monoclinic NaOH in P21/m, Sr substituting for Na, 1 in 16 / DFT (PBEsol) (remark: doubtful: the cell isn't fully relaxed) / total spin moment per cell: 0.090 μB / largest local magnetic moment (spin contribution): 0.001 μB
MgSn2SSe2 in P-3m1, N substituting for S, 1 in 4 / DFT (LDA) / calculated E$_{gap}$ (HOMO-LUMO): 0.000 eV
Ni3S2, (10-11) film, about 8 Å thick, with Cr for the outermost Ni / DFT (PBEsol) / average DOS within approximately ±0.2 eV of the Fermi level: 0.588 states/eV per atom / spin polarization around the Fermi energy: 11.08 % / largest local magnetic moment (spin contribution): 3.400 μB
TiN / SevenNet-l3i5 (machine-learned potential) / atomic volume: 9.6 Å^3/atom; vs measured: volume = 9.49 Å³/atom (diffraction)
ordered Ga$_{0.75}$Al$_{0.25}$P in Pmm2 / DFT (PBE) / a-axis lattice constant: 3.894 angstrom / cell parameter along the b axis: 7.787 angstrom / lattice constant c: 5.503 angstrom / density: 3.583 g/cm3 / average nearest-neighbour interatomic distance: 2.382 angstrom / mean nearest-neighbour (NN) distance of gallium for a coordination number of 4: 2.385 angstrom
CrC in Fm-3m, niobium-on-chromium substitution (Nb$_\text{Cr}$), 1 out of 16 / DFT (PBE) / substitutional energy: -0.75 eV
orthorhombic GeSe, two-dimensional structure, 4-layer-thick film / rev-vdW-DF2 (remark: doubtful) / energy of cleavage: 0.45 J/m²
(100) ordered CdSe$_{0.5}$Te$_{0.5}$ surface in Pmn2$_{1}$, 8.9 Å thick layer / PBEsol+D3(BJ) / valence band maximum below the vacuum level: 5.65 eV